* CdZn3O4 (Amm2): PBE0@PBE calculated energy gap 2.7 eV [experimental value: CdZn3O4 (alloy, P63mc): band gap 2.46 eV (film, near-band-edge luminescence)]
* MoSi3C4 (P-43m): PET-OMat-S (machine-learned potential) (remark: not the ground state) Hill-averaged shear modulus GH 101.5 GPa, E_Hill 259.3 GPa, highest Γ-point phonon frequency of the simulation cell 771.6 cm⁻¹, mixing energy relative to SiC and MoC in the F-43m structure 271.7 meV per atom, Voigt-Reuss-Hill Poisson ratio ν_VRH 0.278, longitudinal wave velocity of the polycrystalline aggregate 8.849 km s⁻¹
* rhenium (Re) (P6_3/mmc), (0001) facet, 11.2 Å film: DFT-PBE avg. NN distance rNN 2.688 angstrom, film thickness t from the outermost nuclear positions 8.826 angstrom, min. internuclear distance 2.666 angstrom
* Mo2SSe3 (P2/m), freestanding sheet, 2 layers: PBE+D3(BJ) E_vac − E_CBM 3.8 eV
* InGaAsBi (R3m): DFT (r2SCAN) lattice parameter a 4.402 angstrom, lattice parameter c 21.57 angstrom
* zinc orthosilicate (Zn2SiO4) (Pbam), (010) facet, 4.7 Å film: DFT (LDA) (remark: doubtful: it includes the strain energy of another functional's geometry) E_surf 1.6 J/m^2
* Sc3InAlN5 (Imm2): SevenNet-l3i5 (machine-learned potential) atomic volume 11 Å^3/atom
* ZrTiO4 (I-4m2), (100) surface, 3.9 Å film: DFT-PBE calculated energy gap 3.5 eV [experimental value: bulk ZrTiO4 (alloy, Pbcn): band gap 3.65 eV (diffuse reflectance at room temperature)]
* Cs2Au2I3Br3 (Fmm2): SevenNet-l3i5 (machine-learned potential) atomic volume 40 Å^3/atom
* IrInBi(110) (F-43m), 6.8 Å film: DFT (LDA) avg. NN distance rNN 2.719 angstrom, film thickness t from the outermost nuclear positions 4.758 angstrom, min. internuclear distance 2.646 angstrom
* Hg2SSe(11-20) (P3m1), 8.5 Å film: PET-MAD-S 1.6 (machine-learned potential) E_surf 0.2 J/m^2
* antimony(III) bromide (SbBr3) (C2/m): PBE+D3(BJ) heat of formation -0.8 eV per atom [experimental value: SbBr3 (phase not stated): formation enthalpy -62.1 kcal/mol (298 K)]
* MgZnGe2O6 (R3), point defect Zn_Ge^{0} (site 2 of 2), 40-atom cell: HSE06@PBE calculated widest band gap in the vicinity of the Fermi level 3.708 eV, calculated E_gap (HOMO-LUMO) 0.849 eV, net magnetic moment of the simulation cell (spin only) 2 Bohr magnetons, largest on-site spin moment 0.191 Bohr magnetons
* GaVGe2 (P3m1): PET-OMat-S (machine-learned potential) atomic volume 20 Å^3/atom
* FeCrSi2 (P21): DFT-PBEsol density of states within about 0.2 eV of the Fermi energy 0.919 states/eV per atom, electron spin polarization in an energy window around EF 4.62 %, largest on-site spin moment 0.403 Bohr magnetons
* MoAlB MAB phase (Cmcm): PET-OMAD-S (machine-learned potential) atomic volume 11 Å^3/atom [experimental value: volume 11.61 Å³/atom (diffraction)]
* Pt2NCl (P-4m2): DFT-PBEsol lattice parameter a 3.032 angstrom, lattice parameter c 6.527 angstrom
* Mg3ZnO4 (P3m1), (11-20) surface, 6.4 Å film: revPBE ionization energy 5.0 eV
* MgCd2O3(11-20) (P3m1), 5.2 Å film: hybrid DFT (HSE06) calculated smallest direct gap 2.560 eV
* BaLi2GeS4 (I-42m), neutral Ba vacancy, 32-atom cell: DFT-PBE net magnetic moment of the simulation cell (spin only) 1.915 Bohr magnetons, largest on-site spin moment 0.116 Bohr magnetons
* NiAl4(10-11) (R-3m), 7.3 Å film: MACE-MPA-0 (machine-learned potential) E_surf 1.1 J/m^2
* CuPt-ordered Ga2AsSb, point defect P_As, 1 in 7: PBE+D3 density of states within about 0.4 eV of the Fermi energy 0.040 states/eV per atom
* Pb2GeSi3C6 (P31m): MACE-MPA-0 (machine-learned potential) atomic volume 14 Å^3/atom
* C2As2Te (P-3m1), point defect V_As^{0}, 35-atom cell: PBE+D3(BJ) density of states within about 0.4 eV of the Fermi energy 0.271 states/eV per atom
* CoCuSi2(010) (Pmc2_1), 17.3 Å film: SevenNet-0 (machine-learned potential) E_surf 1.4 J/m^2
* 2H-stannic sulfide, freestanding sheet, 2 layers: PBEsol+D3(BJ) calculated energy gap 1.5 eV [experimental value: SnS2 (P-3m1): band gap 2.27 eV (monolayer)]
* LiCo2O4 (P2/m): DFT-PBE largest on-site spin moment 0.442 Bohr magnetons
* NbVO5 (P2/m): DFT-PBEsol (remark: doubtful: it relaxed to a cell whose proportions differ from the given one's by over 8%) me* 1.28 m0
* Mn3Ir (P63/mmc): DFT-PBE density of states within about 0.2 eV of the Fermi energy 1.079 states/eV per atom
* Li2NbBiO6 (R-3): DFT-PBE lowest zone-center optical phonon frequency (negative if imaginary) 116.2 cm⁻¹, mean clamped-ion dielectric constant 6.966, polarization-averaged long-wavelength refractive index 2.639
* bcc elemental tantalum(001), 8.2 Å film: DFT (r2SCAN) E_vac − EF 3.8 eV [experimental value: work function 4.15 eV (single crystal, (001) face)]
* Ru2Al3 (I4/mmm), (001) surface, 7.1 Å film: BLYP (remark: doubtful) density of states within about 0.2 eV of the Fermi energy 0.231 states/eV per atom